DFT results

formula	symmetry	system	method	remark	result	experiment
rhombohedral CrAl3O6	R3	-	r²SCAN+U, with HSE06's ε∞	-	εs 10.1	-
Sr5Ta4O15	P-3m1	(0001) surface	r2SCAN	-	valence band maximum below the vacuum level 5.27 eV	-
monoclinic Sr2Na4SiAs4	Cc	gap: HSE06, wavelength: 365, pitch: 164, height: 292	an index that was given by hand	with an index that was given by hand	metalens zone efficiency at 365 nm 12.2 %; n (film, λ = 365 nm) 3.00; k (film, λ = 365 nm) 1.20	-
orthorhombic SmI3·9H2O	Pmmn	-	HSE06+D3	4f moments left out	magnetic moment 0.00 μB/atom	-
monoclinic ordered MgSn0.5Ge0.5N2	Pc	-	r2SCAN	-	magnetic moment 0.00 μB/atom	-
monoclinic ZnCu2SiSe2S2	C2	wavelength: 470, thickness: 400, diameter: 20, bias: 0.8, gap: HSE06, bands: semilocal	AMSET (on r²SCAN's bands)	-	electron mobility in the photodiode 446.0 cm²/Vs; μp in the photodiode 27.5 cm²/Vs	-
La3Cu2	I4/mmm	-	r2SCAN	-	volumetric mass density 6.70 g/cm^3; formation energy ΔEcp relative to the most competing phases 45 meV atom⁻¹; E_coh per atom 4.01 eV/atom; D(EF) 0.88 per eV per atom	-
orthorhombic Ru2ScB3	Cmcm	-	PBEsol	-	compression modulus 263 GPa	-
trigonal SnCu2BaS4	P3_121	temperature: 900, bands: hse06, carriers: holes, doping: 19	r²SCAN's bands fitted to HSE06's (with spin-orbit coupling)	-	Eg of the adopted band structure in HSE06 with spin-orbit interaction 1.84 eV	-
monoclinic Zn3NaRbO4	Cm	-	ensemble Monte Carlo (on r²SCAN's valleys corrected by HSE06)	-	electron peak velocity v_peak at 600 K 1.637 10⁷ cm/s; electric field to reach 90% of the maximum electron drift velocity at 600 K 340 kV/cm; electron drift mobility in the field direction from Monte Carlo simulation at 600 K 50 cm²/Vs; field Ep at the maximum of the 600 K electron velocity-field curve 460 kV/cm; ensemble-averaged electron energy at a field of 100 kV/cm and a lattice temperature of 600 K 0.090 eV; average electron velocity over the first 50 nm at 100 kV/cm and 600 K 0.46 10⁷ cm/s	-
tetragonal Al5CoFe4	P4/mmm	nonmagnetic calculation	r2SCAN	-	formation enthalpy -0.17 eV/atom	-
rhombohedral Ni13Mg2Ca3	R-3m	-	r²SCAN+rVV10	-	energy width of the hyperbolic regime 0.00 eV; chroma 4; CIELAB lightness 82; a* value 0.00; b* value 4; plasma energy (minimum over polarisation directions) 2.72 eV	-
FeBrCl2	C2/c	-	r²SCAN+U+rVV10	-	highest zone-centre vibrational wavenumber excluding the longitudinal-optical (LO) shift 336 cm^-1; fraction of the total IR intensity in the strongest line 40 %; IR intensity of the strongest mode 344 km/mol per formula unit; total IR intensity per unit volume 8.02 km/mol per Å³	-
orthorhombic GeS	Pnma	-	r2SCAN	-	electronic dielectric permittivity εel (r2SCAN meta-GGA) 10.31	electronic permittivity 14.8 (along c)
rhombohedral Bi3Au8Ca	R3m	-	r²SCAN+rVV10	-	Ep,mid/Ep,max of the three principal plasma energies 0.93; flat-surface absorptance averaged over the solar spectrum 40 %; visible light transmission (VLT) at 10 nm film thickness 17 %; Q_LSP (−ε′/ε″) at 1550 nm 0.00; reflectivity at 1550 nm 63 %; variation of reflectance R with polarisation at 1550 nm 4 points	-
orthorhombic CdDyCsTe3	Cmcm	(0 1 0) surface plane	r²SCAN+rVV10	-	surface energy γ 0.28 J/m²	-
hexagonal Mn2Ba2P2O	P6_3/mmc	-	r²SCAN+rVV10	-	volumetric mass density 4.87 g/cm^3; formation energy ΔEcp relative to the most competing phases 119 meV atom⁻¹; E_coh per atom 4.49 eV/atom	-
tetragonal Zr4BN	I-4m2	-	phonons alone in r²SCAN, at 300 K	-	electron mean free path λ at 300 K (r2SCAN) 2.8 nm	-
MnV2O5	Cmcm	-	r²SCAN+U	-	largest atomic magnetic moment 4.10 μB; saturation magnetization 0.00 T; energetic preference for ferromagnetism over the lowest-lying alternative ordering -7 meV per magnetic atom	-
HgGa4Sb4Te	Cm	-	r²SCAN+rVV10	-	average volume per atom 29.6 Å³ per atom	-
cubic GaAgBa	P2_13	-	r2SCAN	-	volumetric mass density 6.01 g/cm^3; formation energy ΔEcp relative to the most competing phases 47 meV atom⁻¹; E_coh per atom 2.97 eV/atom; D(EF) 0.24 per eV per atom	-
hexagonal Ga2ZnAu2	P6_3/mmc	-	r2SCAN	-	volumetric mass density 10.71 g/cm^3; formation energy ΔEcp relative to the most competing phases 37 meV atom⁻¹; E_coh per atom 2.99 eV/atom; D(EF) 0.32 per eV per atom	-
cubic ZnV3	Pm-3n	-	PBEsol	-	average volume per atom 13.0 Å³ per atom	-
Na2TeO3	P-3	-	HSE06	-	magnetic moment 0.00 μB/atom	-